Computed values

| compound | space group | system | method | atomic volume [A^3/atom] | experiment |
|---|---|---|---|---|---|
| Pd3Sb | Pmma | - | r2SCAN | 16.2 | - |
| CsFeO2 | Cc | - | r²SCAN+U+rVV10 | 18.2 | - |
| MoMnP | Pnma | - | r2SCAN | 14.5 | - |
| barium zirconium selenide | Cmcm | - | r²SCAN+rVV10 | 27.4 | - |
| Ba3Ag3Sb2As | R32 | - | r2SCAN | 30.7 | - |
| PrAcI6 | P-6 | - | r²SCAN+rVV10 | 40.4 | - |
| W9O25Cl4 | P2 | - | r2SCAN | 22.0 | - |
| LiBe2CrO4 | P3m1 | - | r²SCAN+U | 8.1 | - |
| V3Sn | Pm-3n | - | r2SCAN | 15.9 | volume 15.39 Å³/atom (diffraction) |
| high-temperature lithium tetrahydroborate | - | - | r2SCAN | 9.1 | - |
| HfGa4 | C2/m | no spin | PBE | 17.5 | - |
| SiCCl2F6 | P2_1 | - | r²SCAN+rVV10 | 16.7 | - |
| CsHfO2F | P4/mmm | - | HSE06 | 15.5 | - |
| La2NiH6 | P2_1/m | - | r2SCAN | 12.6 | - |
| RbCr2F7 | Pmc2_1 | - | r²SCAN+U | 13.8 | - |
| zirconium dioxide | Pnma | - | r2SCAN | 14.4 | ZrO2 (P21/c): volume 11.74 Å³/atom (diffraction) |
| manganese metagermanate | Pnna | - | r²SCAN+U | 10.4 | MnGeO3 (Pbca): volume 12.20 Å³/atom (diffraction) |
| K2CrOsO6 | Fm-3m | - | r2SCAN | 11.4 | - |
| C3N | C2/m | - | r²SCAN+rVV10 | 8.2 | - |
| Sr2Br3 | C2/m | - | HSEsol | 38.9 | - |
| PtS2Br6 | P-1 | - | r²SCAN+rVV10 | 28.0 | - |
| LuCuTe2 | R3m | - | r²SCAN+rVV10 | 27.7 | - |
| Na2Mg(CO3)2 | R-3 | - | PBE | 10.9 | volume 10.54 Å³/atom (diffraction) |
| Cs2NdBiO5 | Imma | - | r2SCAN | 21.7 | - |
| NaAuF2 | R-3m | - | r2SCAN | 14.9 | - |
| SrSn2P2 | R-3m | - | PBE | 26.8 | - |
| RbAgBr2 | R-3m | no spin | r²SCAN+rVV10 | 46.5 | - |
| SbAsF8 | P2_1/m | - | r²SCAN+D4 | 14.4 | volume 15.48 Å³/atom (diffraction) |
| cesium chromium trichloride | Pm-3m | - | r²SCAN+rVV10 | 25.1 | CsCrCl3 (P63mc): volume 28.38 Å³/atom (diffraction) |
| Mn3O4(OH)4 | R3m | - | r²SCAN+U | 8.9 | - |
| Mn2Fe5Cu | P4/mmm | - | r2SCAN | 12.4 | - |
| BaBi3O5Cl | Cm | - | HSE06 | 20.6 | - |